ilmenite NaNbO3 was studied in r2SCAN+D3(BJ)-ATM, where its highest Γ-point phonon frequency of the simulation cell equals 798.0 cm^-1. Within HSE06 hybrid DFT, MgCd2Zn3Te6 in P3m1 is found to have a cell volume per atom of 32 Å³/atom. ZrNbW2C2 in Pm, No. 6 was studied in r2SCAN+rVV10, where its cell volume per atom equals 14 Å³/atom. HfSiC2 in Pmc2_1, No. 26 (biaxially strained by -3.6% in the (001) plane, cell otherwise fixed) was studied in r2SCAN meta-GGA, where its calculated minimum direct energy gap equals 0.486 eV. Within DFT (PBEsol), CaAlPO in P6_3mc, No. 186 is found to have a calculated band gap of 2.2 eV. Hf3SSeTe4 in P3m1, No. 156 was studied in r2SCAN+rVV10 (remark: without LO-TO splitting), where its highest phonon wavenumber at q = 0 (without LO–TO splitting) equals 272 cm^-1. SrCdO2 in P3_121, No. 152 was studied in DFT (PBEsol), where its elastic stiffness c33 equals 106.9 GPa, its elastic stiffness c44 equals 15.18 GPa, its VRH Poisson's ratio equals 0.435, its longitudinal wave speed c_L in a polycrystal equals 4.240 km s⁻¹, its isotropic aggregate V_S equals 1.442 km s⁻¹ and its Debye temperature (elastic) equals 187.7 K. Measurements on Mg2SiO4 (forsterite, Pnma) find a band gap of 8.4 eV (single crystal). Within WC, spinel Mg2SiO4 is found to have a calculated band gap of 5.0 eV. Rb4HFBr2 in P2/m was studied in r2SCAN meta-GGA, where its calculated band gap equals 4.2 eV. Within DFT (PBEsol), ScZn2Ga in P4/mmm, No. 123 is found to have an elastic stiffness c13 of 60.27 GPa, an elastic stiffness c33 of 135.8 GPa, an elastic stiffness c44 of 65.89 GPa, a directionally averaged bare plasma frequency of 6.185 eV, an ω_p (basal plane) of 6.114 eV and a c-axis Drude plasma frequency of 6.325 eV. CsRbK4Te2H2 in I4/mmm (-4.5% uniaxial strain along [110]) was studied in r2SCAN+D3(BJ)-ATM, where its mean electronic dielectric constant ε_∞ equals 3.681 and its polarization-averaged long-wavelength refractive index equals 1.919. AuScS2 in R-3m was studied in DFT-LDA, where its bulk elastic modulus equals 76 GPa. MgLaCd2 in R-3m, No. 166 (at the lattice parameters of MgLaAg2) was studied in DFT (PBEsol), where its phonon contribution to the basal-plane electrical resistivity at 300 K equals 38.44 μΩ cm, its phonon contribution to the c-axis resistivity at 300 K equals 35.68 μΩ cm, its λ_e-ph equals 0.573 and its electronic mean free path at T = 300 K equals 4.631 nm. Within HSE12+SOC, Sr2Mg2Au2SiGe3 in C2, No. 5 is found to have a calculated band gap of 0.0 eV. Within DFT (PBEsol), Cd7S2Te5 in R3m, No. 160 (remark: without LO-TO splitting) is found to have a highest phonon wavenumber at q = 0 (without LO–TO splitting) of 276 cm^-1. Within PET-OMat-S (machine-learned potential), V2In in I4/mmm, No. 139 (ε_[001] = +3%, uniaxial) is found to have a strain energy of 7.343 meV per atom and a σ (uniaxial, tension positive) of 4.830 GPa. Al4AsS3 in I4/mmm, No. 139 (ε_[001] = +3.6%, uniaxial) was studied in r2SCAN meta-GGA, where its length of lattice vector a equals 5.132 angstrom, its c-axis length equals 10.71 angstrom, its D_calc equals 3.285 g cm⁻³, its nearest-neighbor distance averaged over all atoms equals 2.566 angstrom, its shortest S–neighbor distance in the first coordination shell equals 2.566 angstrom and its longest center-to-vertex distance in the S coordination polyhedron equals 2.711 angstrom. Within DFT (PBEsol), PtSTe in F-43m, No. 216 is found to have a minimum optical phonon frequency ω_min at the Γ point (imaginary modes negative) of 62.19 cm^-1. Cd5ZnSe4Te2 in P3m1, No. 156 was studied in Stillinger-Weber (force field), where its elastic stiffness c44 equals 21.80 GPa, its VRH Poisson's ratio equals 0.290, its longitudinal wave speed c_L in a polycrystal equals 3.775 km s⁻¹, its isotropic aggregate V_S equals 2.052 km s⁻¹ and its Debye temperature (elastic) equals 222.7 K. In experiments on AuSn2 (Pbca), the formation enthalpy is -10.14 kcal/mol (298.15 K). Within HSE06 hybrid DFT, AuSn2 in R-3m, No. 166 (remark: doubtful) is found to have an E_form of -0.1 eV per atom. IrTeBr in P3m1 (on the lattice of IrTeCl) was studied in r2SCAN+D3(BJ) (remark: without LO-TO splitting), where its highest phonon wavenumber at q = 0 (without LO–TO splitting) equals 236 cm^-1. Within GFN1-xTB (tight binding), Si7C in P-4m2, No. 115 (under biaxial strain of -2.4% in the (110) plane) is found to have a cell volume per atom of 18 Å³/atom. When unstrained CdTe (F-43m) is measured, the highest zone-centre phonon is 141 cm⁻¹ (Raman scattering). zinc-blende CdTe (uniaxial ε_[110] = +1.6%, ε_⊥ = 0) was studied in DFT (PBEsol) (remark: without LO-TO splitting), where its highest phonon wavenumber at q = 0 (without LO–TO splitting) equals 138 cm^-1. Ni2In3Sn in Fmm2, No. 42 was studied in r2SCAN meta-GGA, where its D_calc equals 8.708 g cm⁻³, its nearest-neighbor distance averaged over all atoms equals 2.719 angstrom, its average distance from In to its 15 nearest neighbors equals 3.166 angstrom and its average distance from Sn to its 15 nearest neighbors equals 3.165 angstrom. ZrHf2Ru3 in P4/mmm, No. 123 was studied in DFT (PBEsol), where its bulk elastic modulus equals 208 GPa. Within TM, MgTiN2 in R-3m, No. 166 is found to have a cell volume per atom of 10 Å³/atom. Within SCAN+rVV10, MgSrAu2Zn2 in P-3m1, No. 164 is found to have a cell volume per atom of 20 Å³/atom. Within DFT (PBEsol), Mo2Ru3Al2Rh in Amm2 is found to have a DOS within ~0.2 eV of E_F of 0.525 states/eV per atom, a Voigt–Reuss–Hill shear modulus of 100.5 GPa, a Hill-averaged Young's modulus of 266.0 GPa, a VRH Poisson's ratio of 0.323, a longitudinal wave speed c_L in a polycrystal of 6.316 km s⁻¹ and an isotropic aggregate V_S of 3.229 km s⁻¹. GaWO4F in P4/nmm, No. 129 was studied in r2SCAN meta-GGA, where its E_form equals -2.3 eV per atom. Ti2AlC MAX phase in P6_3/mmc, No. 194 was studied in DFT (PBEsol), where its DOS within ~0.2 eV of E_F equals 0.336 states/eV per atom. Within DFT (PBEsol), CaLa2Zn in P4/mmm is found to have a DOS within ~0.2 eV of E_F of 1.132 states/eV per atom, a Voigt–Reuss–Hill shear modulus of 16.33 GPa, a Hill-averaged Young's modulus of 40.88 GPa, an elastic stiffness c11 of 52.23 GPa, an elastic stiffness c12 of 27.47 GPa and an elastic stiffness c13 of 20.90 GPa. RbKGaF5 in Pmmm, No. 47 was studied in PET-MAD-S 1.6 (machine-learned potential), where its Voigt–Reuss–Hill shear modulus equals 16.26 GPa, its Hill-averaged Young's modulus equals 41.28 GPa, its VRH Poisson's ratio equals 0.269, its longitudinal wave speed c_L in a polycrystal equals 3.900 km s⁻¹, its isotropic aggregate V_S equals 2.192 km s⁻¹ and its Debye temperature (elastic) equals 278.4 K.